DFT results

Compound  Symmetry  Case  Theory  Remark  Result  measured
rhombohedral Ag2TaSbO6  R-3, no. 148  -  GGA-PBEsol  -  calculated Eg 1.51 eV  -
monoclinic Cd3HgCl5Br3  Cm, no. 8  -  MACE-MPA-0+D3(BJ) (machine-learned potential)  -  bulk elastic modulus 16 GPa  -
trigonal Mg2ZnO3  P-3m1, no. 164  +3% in-plane biaxial strain, (0001)-oriented (pseudocubic {111})  r²SCAN  -  calculated widest DOS gap near the Fermi level EF 3.598 eV; calculated highest occupied to lowest unoccupied eigenvalue gap 3.598 eV  -
(010)-oriented monoclinic In4AlAs5 surface  Cm, no. 8  thickness t = 8.6 Å  HSE  -  calculated Eg 1.61 eV  -
zabuyelite (dilithium carbonate)  -  (001) face, thickness t = 8.4 Å  optB88-vdW  -  calculated Eg (direct) 5.256 eV  bulk Li2CO3 (C2/c): optical gap 7.5 eV (roughly, between 7.1 and 7.6 eV by the onset's assumed shape, at 295 K, by reflection electron energy loss spectroscopy)
cubic perovskite cesium cadmium trichloride  -  -  PET-OMat-S (machine-learned potential)  -  bulk elastic modulus 29 GPa  -
trigonal Cs3KPt2C4  P3m1, no. 156  -  r²SCAN  -  mean high-frequency relative permittivity 6.161  -
(11-20)-oriented rhombohedral BaSrF4 surface  R-3m, no. 166  thickness t = 8.6 Å  GGA-PBE  -  calculated Eg 5.46 eV  -
monoclinic SnHf2GeO8  P2, no. 3  -  r²SCAN  -  me* 0.48 m_0  -
magnesium metastannate (MgSnO3)  -  film with its surfaces parallel to the (0001) planes, ca. 10 Å thick, outermost magnesium exchanged for cadmium  GGA-PBE  -  electron affinity (EA) 3.70 eV  -
purple gold (AuAl2)  -  -  GGA-PBEsol  -  density of states within about 0.2 eV of the Fermi energy 0.305 states/eV per atom; average band velocity magnitude at EF 10.94 10⁵ m/s  -
monoclinic PbGe3STe3  Pm, no. 6  -  GGA-PBE  -  harmonic average of the effective mass of holes over crystal directions 0.762 m_0  -
hexagonal WVS4  P-6m2, no. 187  substitutional Fe on the W site, substitution level 1/4  vdW-DF-cx  -  density of states within about 0.4 eV of the Fermi energy 0.515 states/eV per atom; spin polarization near the Fermi level 13.29 %; net spin magnetic moment per cell 2.575 Bohr magnetons; highest spin moment of any atom 1.245 Bohr magnetons  -
MgAg3  -  film with its surfaces parallel to the (111) planes, ca. 9 Å thick, outermost silver exchanged for lithium  RPBE  -  WF 3.35 eV  -
(110)-oriented B1 hafnium(III) nitride surface  -  thickness t = 8.0 Å  GGA-PBEsol  doubtful  density of states within about 0.2 eV of the Fermi energy 0.563 states/eV per atom  -
(110)-oriented orthorhombic FeNiB surface  Fmmm, no. 69  thickness t = 5.3 Å  GGA-PBEsol  -  surface energy 2.76 J/m²  -